Computed values

Calculations on Nb2CoCuSn2 [P3m1, no. 156] with GGA-PBE yield a theoretical band gap of 0.0 eV.

Calculations on Cs2MoZnF6 [Fm-3m, no. 225] with GGA-PBE yield a volume per atom of 24 Å3/atom.

Calculations on SnSi2Ge3 [P3m1, no. 156] with GGA-PBE yield a formation energy of 0.1 eV atom⁻¹.

Calculations on cobalt aluminate spinel ((001) biaxial strain, ε = +3.6%) with GGA-PBEsol yield a lowest zone-centre optic mode frequency (negative when imaginary) of 172.7 1/cm.

With rSCAN, we obtain for TaW2 [I4/mmm, no. 139] (remark: doubtful: it includes the strain energy of another functional's geometry) a formation energy of -0.1 eV atom⁻¹.

Calculations on ordered Ge0.5Si0.5O2 [Cmmm, no. 65] ((001) biaxial strain, ε = +2.4%) with rigid-ion Morse (force field) yield an E_strain of 13.50 meV/atom and a mean in-plane stress σ_∥ (positive = tensile) of 9.474 GPa.

Calculations on Pb3PtS8 [R-3m, no. 166] with GGA-PBE yield a volume per atom of 26 Å3/atom.

Calculations on InGaSeTe [R3m, no. 160] with PBE+D4 yield a bulk modulus K of 30 GPa.

Calculations on a sheet of GeSnSe4 (+0.8% biaxial strain in its plane) with r²SCAN yield a theoretical band gap of 0.5 eV.

Calculations on Ag9InSnBi [P3m1, no. 156] with AM05 yield a formation energy of 0.0 eV atom⁻¹.

Calculations on GaAlPSb [Pmm2, no. 25] with LDA yield a theoretical minimum direct band gap of 0.393 eV.

Calculations on Ba2AlTaSe6 [P4/mmm, no. 123] (pressure: 1 GPa) with GGA-PBE yield a cell length a of 5.080 Å, a cell parameter along the c axis of 10.23 Å, a mass density of 6.014 g/cc, a mean nearest-neighbour distance of 2.723 Å, a d_min(Ba–first shell) of 3.455 Å and a distance from Ba to its farthest first-shell neighbor of 3.762 Å.

Calculations on WPtSe4 [P2/m, no. 10] with optB88-vdW yield a volume per atom of 23 Å3/atom.

Calculations on BiSb3S2Te4 [Cm] (+1.6% uniaxial strain along [100]) with PBE0 yield a theoretical minimum direct band gap of 0.880 eV.

Calculations on a nanosheet of ordered Sn0.5Ge0.5Se (uniaxial ΔL/L_0 = +3.2% along the in-plane direction orthogonal to a shortest lattice vector) with GGA-PBEsol (remark: without LO-TO splitting) yield a highest optical phonon frequency at Γ of 224 1/cm.

With r²SCAN, we obtain for Zn2Cd4SeTe5 [Pmm2, no. 25] a volume per atom of 32 Å3/atom.

Calculations on paraelectric lithium niobate [R-3c, no. 167] (under biaxial strain of +1% in the (0001) plane, other dimensions fixed) with PET-MAD-S 1.6 (machine-learned potential) yield an E_strain of 2.213 meV/atom and a mean in-plane stress σ_∥ (positive = tensile) of 3.237 GPa.

Calculations on InAlCdO4 [R3m, no. 160] with SevenNet-0 (machine-learned potential) yield a bulk modulus K of 146 GPa.

Calculations on α-LiH2N (+0.75% shear deformation between [001] and [110]) with PET-OMAD-S (machine-learned potential) yield an E_strain of 0.006 meV/atom and a shearing stress of 0.089 GPa.

Calculations on HfMn6Sn6 [P6/mmm] with GGA-PBE yield a cell length a of 5.396 Å and a cell parameter along the c axis of 8.950 Å. When it is measured, a = 5.449, c = 8.977 Å (300 K, neutron powder diffraction).

With PET-OMat-S+D3(BJ) (machine-learned potential), we obtain for Sr2ZrTiO6 [Fm-3m, no. 225] ((111) biaxial strain, ε = -2%) an E_strain of 10.02 meV/atom and a mean in-plane stress σ_∥ (positive = tensile) of -6.218 GPa.

Calculations on yavapaiite-type BaGeP2O8 [C2/m, no. 12] (-2% uniaxial strain parallel to [100]) with CHGNet 0.3.0 (machine-learned potential) yield a volume per atom of 13 Å3/atom. As measured, unstrained BaGeP2O8 (C2/m) has a volume of 12.95 Å³/atom (293 K, diffraction).

Calculations on ordered In0.75Sc0.25N [Pc, no. 7] (at the lattice parameters of In3AlN4) with r²SCAN yield a mean nearest-neighbour distance of 2.077 Å and a mean Sc-site bond distance (CN = 4) of 2.054 Å.

With r2SCAN+D3(BJ), we obtain for Hf2ZrTiS2Se6 [Cm, no. 8] (under biaxial strain of +1.5% in the (100) plane, other dimensions fixed) an E_strain of 4.764 meV/atom and a mean in-plane stress σ_∥ (positive = tensile) of 2.217 GPa.

With vdW-DF-cx, we obtain for NaAlSi [P4/nmm, no. 129] (+1.5% uniaxial strain parallel to [001]) a lowest zone-centre optic mode frequency (negative when imaginary) of 108.8 1/cm.

Calculations on cubic potassium hexachlorostannate with WC (remark: doubtful: it includes the strain energy of another functional's geometry) yield a relative energy E_rel (reference: P4/mnc structure) of 5.17 meV/atom.

Calculations on a nanosheet of La2GeBr2 with r²SCAN yield a cell length a of 4.425 Å, a mean nearest-neighbour distance of 3.086 Å, a distance between the outermost atomic planes of 6.953 Å, a d_min(Br–first shell) of 3.109 Å and a distance from Br to its farthest first-shell neighbor of 3.109 Å.

Calculations on CoPtNi [P3m1] (+0.75% uniaxial strain along [11-20]) with GGA-PBEsol yield a mean density of states in a window of roughly ±0.2 eV centred on E_F of 1.167 states/eV per atom, an average Fermi velocity of 3.281 10⁵ m/s, a spin polarisation near the Fermi level of -70.15 %, a largest single-site spin moment (m_max) of 1.802 μB, an E_strain of 0.708 meV/atom and a σ_uniaxial (tensile > 0) of 2.405 GPa.

With GGA-PBEsol, we obtain for MgZnGaAl3O8 [R3m, no. 160] ((0001) biaxial strain, ε = -1.6%) an E_strain of 6.791 meV/atom and a mean in-plane stress σ_∥ (positive = tensile) of -6.802 GPa.

With GGA-PBE, we obtain for orthorhombic lanthanum chromite (spin-unpolarized) a total energy with respect to the ferromagnetically initialized calculation of 1085 meV per Cr atom.

Calculations on SnZnO2 [P3m1, no. 156] with r²SCAN (remark: doubtful: it includes the strain energy of another functional's geometry) yield a formation energy of -1.3 eV atom⁻¹.

Calculations on WMoS2Te2 [P-6m2, no. 187] (-4.5% uniaxial strain parallel to [1-100]) with rVV10 yield a volume per atom of 22 Å3/atom.